Within DFT (r2SCAN), Nb₂₂Cd₅C₂₂ (space group I4/mmm) is found to have a solar absorptance of a flat surface of 32 %, a plasmonic quality factor −ε1/ε2 at 633 nm of 0.74, a spectral reflectance at 633 nm of 64 %, a reflectivity difference ΔR between polarisations at λ = 633 nm of 14 points, a second-highest principal plasma energy divided by the highest of 1 and a daylight transmittance at a film thickness of 10 nm of 36 %.
KLaO₂ (space group R3̄m) was studied in DFT (r2SCAN), where its average volume per atom equals 18.6 Å³ per atom. Experiment gives KLaO2 (R-3m) a volume of 18.49 Å³/atom (diffraction).